Computed values

- 3R-molybdenum disulphide (R3m): PET-OMat-S+D3(BJ) (machine-learned potential) volume per atom 17.5 Å³/atom [experimental value: volume 17.61 Å³/atom (diffraction)]
- CuPt-type InAlP2: GGA-PBE volume per atom 23.5 Å³/atom
- trigonal niobium tin sulfide (NbSn3S8) (P-3m1): PBE+D3(BJ) volume per atom 21.9 Å³/atom
- orthorhombic As1 Ca2 Li2 Sb1 (Pmm2): GGA-PBE volume per atom 24.0 Å³/atom
- trigonal tellurium: PET-MAD-S 1.6 (machine-learned potential) (remark: doubtful: it relaxed to a cell whose proportions differ from the given one's by over 8%) volume per atom 36.5 Å³/atom [experimental value: volume 33.94 Å³/atom (diffraction)]
- rhombohedral intermetallic GaAl7 (R-3m): SevenNet-0 (machine-learned potential) (remark: doubtful: it relaxed to a cell whose proportions differ from the given one's by over 8%) volume per atom 16.7 Å³/atom
- monoclinic cadmium zinc mercury sulfide (Cd9Zn2HgS12) (Cm): GGA-PBEsol volume per atom 23.8 Å³/atom
- tetragonal As1 O8 P1 Sc2 (I-4m2): GGA-PBEsol volume per atom 10.9 Å³/atom